| formula | symmetry | measured | functional | volume [Å³ per atom] |
|---|---|---|---|---|
| Ca2Fe2O5 | Pnma | volume = 12.46 Å³/atom (300 K, diffraction) | r2SCAN+U | 12.4 |
| GeSb4Se7 | P-3m1 | - | r2SCAN+rVV10 | 26.3 |